Compound & Symmetry & Case & Theory & Remark & Result & measured \\
\hline
C15 TaCo2 & Fd-3m & - & revTPSS & - & lattice constant a 6.641 Å & a = 6.72 Å (β, C15 Cu2Mg type, high-temperature phase) \\
Li₂ZnSnSe₄ & Pc, no. 7 & on the r2SCAN structure & r2SCAN with spin-orbit coupling & - & calculated band gap 1.97 eV & band gap 2.0 eV (powder, diffuse reflectance) \\
SmScO₃ & Pnma, no. 62 & - & optB88-vdW & - & volume 12.8 Å³/atom & volume 12.70 Å³/atom (diffraction) \\
HgF & I4/mmm, no. 139 & - & vdW-DF-cx & - & lattice constant a 3.685 Å; lattice constant c 10.939 Å & a = 3.673, c = 10.884 Å \\
AlH₃ & R-3c, no. 167 & - & BEEF-vdW & - & lattice constant a 4.578 Å; lattice constant c 11.846 Å & a = 4.449, c = 11.804 Å (powder) \\
rhombohedral Bi₂Te₃ & R-3m, no. 166 & - & HSEsol & - & calculated least direct gap 0.74 eV & smallest direct gap 0.18 eV \\
SnP₂S₆ & R3, no. 146 & - & DFT (PBE) & - & volume 27.3 Å³/atom & - \\
Ba₅Ta₄O₁₅ & P-3m1, no. 164 & - & hybrid DFT (HSE06) & - & formation energy -3.12 eV/atom & - \\
BaV₆O₁₁ & P6₃/mmc, no. 194 & - & r2SCAN+U & in the listed cell's axes, as a mean over any domains of the calculated Cmcm structure & elastic constant C11 313 GPa; elastic constant C12 178 GPa; elastic constant C13 111 GPa; elastic constant C33 285 GPa; elastic constant C44 92.2 GPa; elastic constant C66 67.5 GPa & - \\
NaH & Fm-3m, no. 225 & - & optB88-vdW & - & calculated band gap 4.01 eV & - \\
Cr₂(SO₄)₃ & R-3, no. 148 & - & PBE0 & in its own antiferromagnetic order & net magnetic moment 0.00 μB/atom & - \\
thenardite-type Ag₂SO₄ & - & - & DFT (r2SCAN) & - & cohesive energy 3.85 eV per atom & - \\
HgTe & F-43m, no. 216 & - & r2SCAN+rVV10 & - & formation energy -0.16 eV/atom & formation enthalpy -33.9 kJ/mol (298 K) \\
chalcopyrite CuGaS₂ & - & - & AM05 & - & lattice constant a 5.292 Å; lattice constant c 10.504 Å & a = 5.36, c = 10.49 Å (chalcopyrite, 298 K) \\
RbAg2SbS4 & P3221 & - & hybrid DFT (HSE06) & - & calculated least direct gap 1.99 eV & - \\
rock-salt NaBr & Fm-3m, no. 225 & - & DFT (PBEsol) & - & formation energy -1.56 eV/atom & formation enthalpy -361 kJ/mol (compiled standard enthalpy) \\